First-principles data

Formula, Symmetry, Case, experiment, Method, Bulk modulus K [GPa]
trigonal Ca2SbI, P3m1, -, -, GGA-PBEsol, 28
tetragonal Cd4SeTe3, P-4m2, on the lattice of Hg4SeTe3, -, MACE-MPA-0 (machine-learned potential), 32
trigonal Ta5SiC6, P31m, -, -, MACE-MPA-0 (machine-learned potential), 213
LiCuIBr, P3m1, -, -, PET-MAD-S 1.6 (machine-learned potential), 30
Fe3Co2Ni, P4/mmm, -, -, MEAM (force field), 201
Al, -, -, bulk modulus 70 GPa, GGA-PBEsol, 84
tetragonal KIrMnAs2, I-4m2, -, -, PET-OMat-S (machine-learned potential), 39
cubic Li2Ca, Fd-3m, -, -, LDA, 18
Sr2RuSnO6, Fm-3m, -, -, MACE-MPA-0 (machine-learned potential), 145
Ag3SI, R3, -, -, PET-MAD-S 1.6 (machine-learned potential), 41
cubic NiAl, Pm-3m, on the lattice of PdAl, unstrained NiAl (Pm-3m): bulk modulus 166 GPa, PET-OMat-S (machine-learned potential), 61
cubic GeTe, Fm-3m, -, "GeTe (rhombohedral, R3m): bulk modulus 38.7 GPa (ceramic, 300 K, derived from ultrasonic sound velocities)", GGA-PBEsol, 56
Sc5GaN6, P-6m2, -, -, MACE-MPA-0+D3(BJ) (machine-learned potential), 164
tetragonal TlAlSb2, P-4m2, -, -, MACE-MPA-0+D3(BJ) (machine-learned potential), 52
SnPbSi6, R3m, on the lattice of SnGeSi6, -, MACE-MPA-0 (machine-learned potential), 61
cubic Na3BiSe4, I-43m, -, -, LDA, 24
tetragonal TiYAl2O6, P4/mmm, -, -, MACE-MPA-0 (machine-learned potential), 206
monoclinic PtNiGeSi, P21/m, -, -, PET-OMat-S (machine-learned potential), 142
tetragonal ThCu2Si2, P4/nmm, -, -, PET-MAD-S 1.6 (machine-learned potential), 118
trigonal SrZnO2, P3m1, at 0.5 GPa, -, GGA-PBE, 74
D022 VAl3, I4/mmm, -, -, MACE-MPA-0 (machine-learned potential), 122
tetragonal YTaO4, I41md, -, -, GGA-PBE, 176
trigonal InGaSb2, P3m1, -, -, PET-OMat-S (machine-learned potential), 39
β-Zr, Im-3m, -, Zr (P63/mmc): bulk modulus 89.24 GPa (298 K), GGA-PBEsol, 97